formula & space group & case & functional & calculated bandgap energy [eV] & lab value \\
\hline
lithium phosphate (Li3PO4) & Pmn2_1, No. 31 & same cell size and shape as Li3VO4 & HSE & 7.37 & unstrained Li3PO4 (Pnma): optical gap 8.16 eV (single crystal, 293 K, optical absorption edge at K = 100 cm-1) \\